Simulation summary

| Compound | Space group | Case | Functional | Remark | Result | measured |
|---|---|---|---|---|---|---|
| AlRu₂Y₂ | No. 71 | (0 0 1) face | DFT-r2SCAN | - | specific surface energy 1.28 J m⁻² | - |
| GaAs: GaAs with 1 B and 2 H added, and 1 Ga removed, in charge state −2, structure 8bfb3e | - | - | Our DFT code (PBEsol) | - | total energy change from the initial state 0.61 eV | - |
| cesium aluminate (CsAlO₂) | No. 227 | - | DFT-r2SCAN | - | cell volume per atom 16.8 A^3/atom | volume 16.60 Å³/atom (diffraction) |
| GaIrSr | No. 129 | (0 0 1) face | DFT-r2SCAN | - | specific surface energy 0.43 J m⁻² | - |
| CoRhO₄H₂ | No. 8 | non-spin-polarized | r2SCAN+rVV10 | - | calculated density 5.64 g cm⁻³; E_coh 4.49 eV atom⁻¹ | - |
| platinum monoboride (PtB) | No. 187 | (112̄1) face, alternative termination | r2SCAN+rVV10 | perhaps lowered by a distortion | specific surface energy 0.63 J m⁻² | - |
| ReTeS | No. 216 | - | DFT-HSE06 | - | theoretical E_gap 0.57 eV | - |
| SrGeF6 | R-3m | - | an estimate of Eu²⁺'s light (r2SCAN+U ΔSCF and a learned potential's force constants) | - | predicted full width at half maximum of Eu²⁺ emission at 300 K 193 meV | - |
| NiHo₂BaO₅ | No. 127 | (1 0 1) face, non-spin-polarized | DFT-r2SCAN | - | specific surface energy 1.41 J m⁻² | - |
| BeZn₃S₄ | No. 160 | - | r2SCAN+rVV10 | - | cell volume per atom 18.1 A^3/atom | - |
| NV⁻ in 3C-SiC with back C at (−1.7, −0.3, 0)% strain | - | - | r2SCAN hyperfine tensor | - | anisotropic HFCC b of ¹³C at C1 31.8 MHz | - |
| MgWO₄·H₂O | No. 15 | - | a hybrid's calculation of manganese's light (HSE06 ΔSCF on r2SCAN+U's structure, scaled to measurement) | - | Mn²⁺ emission energy 1.59 eV | - |
| SnS, doped with 10^19.1 cm⁻³ K, grown at 400 °C with anion share 1 | - | - | Our DFT code (r2SCAN) | - | log10 of the p-type carrier density in 1/cm³ 19.81; acceptor ionization energy 0.00141 eV; log10 of the compensating charge density in cm⁻³ 12.39; dopant supersaturation 0.0497 eV | - |
| Cs₄ICl₃ | No. 229 | - | r2SCAN+rVV10 | - | calculated density 4.19 g cm⁻³; energy above the lowest-energy combination of other phases 45 meV per atom; E_coh 3.22 eV atom⁻¹ | - |
| AlMoSi | No. 153 | interstitial hydrogen | DFT-r2SCAN | - | binding energy for single-H insertion -0.27 eV; volume change on inserting one H atom 2.7 Å3; H-induced change in net cell magnetic moment (one atom added) 0.00 μB | - |
| CmZnAsO | No. 129 | - | DFT-r2SCAN | - | theoretical E_gap 1.20 eV | - |
| InP grown in a hydrogen ambient (10^−1 bar, 950 °C, anion share 0.33) with Zn at a doping level of 10^17.3 cm⁻³ and given a post-growth anneal at 475 °C | - | - | VASP (PBEsol with hybrid band edges) | - | log10 of the p-type carrier density in 1/cm³ 17.27; log10 of the compensating charge density in cm⁻³ 14.78; base-10 logarithm of the equilibrium solubility in cm⁻³ 19.66; dopant supersaturation -0.821 eV | - |
| AgPd₂Ca₂ | No. 71 | - | DFT-r2SCAN | - | theoretical E_gap 0.00 eV | - |
| Cs₂TeF₆ | No. 159 | - | DFT-HSE06 | - | theoretical smallest valence-to-conduction band separation at the same k-point 5.92 eV | - |
| Ca₃BaSb₂ | No. 129 | - | DFT-PBE | - | cell volume per atom 35.0 A^3/atom | - |
| ScLaSi | No. 129 | (0 0 1) face | DFT-r2SCAN | - | specific surface energy 0.70 J m⁻² | - |
| ScMg₂SbO₆ | No. 146 | - | DFT-r2SCAN | - | theoretical E_gap 4.25 eV | - |
| RbYS₂O₈ | No. 164 | - | G0W0@r2SCAN | - | lowest direct r2SCAN+G0W0 bandgap 9.06 eV; ΔE_g (direct minus fundamental, G0W0 from r²SCAN) 0.02 eV | - |
| NbHfC₂ | No. 123 | (1 1 0) face | RPBE | - | RPBE-calculated hydrogen adsorption energy ΔE_H* 0.12 eV; RPBE-calculated nitrogen adsorption energy ΔE_N* 0.36 eV; difference in energy of adsorption (H minus N) at the GGA-RPBE level -0.23 eV | - |